Calculated properties

ordered Ta$_{0.5}$Nb$_{0.5}$P in Imm2, #44, (001)-plane biaxial strain: +2% by rev-vdW-DF2 => mean atomic volume 16.3 A^3/atom
CaBe$_2$CS in P3m1, #156, +3.6% biaxial (0001) strain at constant perpendicular cell length by SevenNet-l3i5 (machine-learned potential) (remark: without LO-TO splitting) => highest phonon wavenumber at q = 0 (without LO–TO splitting) 818 cm-1
CaTi$_2$S$_4$ in Fd$\bar{3}$m, #227 by DFT-LDA (remark: doubtful: it includes the strain energy of another functional's geometry) => energy relative to the P2/m phase 237.8 meV atom⁻¹
LiFePO$_4$ (lithium iron phosphate) in I$\bar{4}$, #82, spin-unpolarized by GGA-PBEsol => mean atomic volume 11.6 A^3/atom [measured: LiFePO4 (Pnma): volume 10.41 Å³/atom (293 K, diffraction)]
HfSnSiGeO$_8$ in Imm2, #44 by WC => CBM effective mass 0.31 m_e
ordered In$_{0.8}$Al$_{0.2}$As in I$\bar{4}$m2, #119, uniaxial strain ε = -2.4% along [100] by PBE+D3 => mean atomic volume 27.6 A^3/atom
CuAu-I ordered In$_{0.5}$Ga$_{0.5}$As, (001)-plane biaxial strain: -0.8% by r²SCAN => lattice constant a 4.121 Å, c-axis lattice parameter 5.963 Å, mass per unit volume 5.482 g/cc, average nearest-neighbor distance ⟨d$_{NN}$⟩ 2.510 Å, smallest first-neighbour distance of indium 2.615 Å, longest In–X distance (X = first-shell neighbor) 2.615 Å
AlPt in R$\bar{3}$m, #166 by r²SCAN => electronic DOS in a window of about ±0.2 eV centered on the Fermi energy 0.254 states/eV per atom, mean Fermi velocity ⟨v$_F$⟩ 10.26 10⁵ m/s
TiSi$_2$O$_6$ in C2, #5, uniaxial strain ε = -3.6% along [010] by GGA-PBEsol (remark: doubtful) => CBM effective mass 5.99 m_e
alpha-cobalt in P6$_3$/mmc, #194, (0001)-plane biaxial strain: +3.6% by DFT-LDA => net magnetic moment μ 1.56 μB per atom [measured: unstrained Co (P63/mmc): saturation moment per atom 1.72 μB (single crystal, Magnetization curves down to 2.4 K)]
As$_2$Te$_3$ (arsenic telluride), free-standing 2D crystal, uniaxially strained by -1.5% along a shortest lattice vector by PBEsol+D3(BJ) => calculated smallest direct gap 0.816 eV
NaMg2Ta3O10 in P4/mmm by GGA-PBE => mean atomic volume 14.2 A^3/atom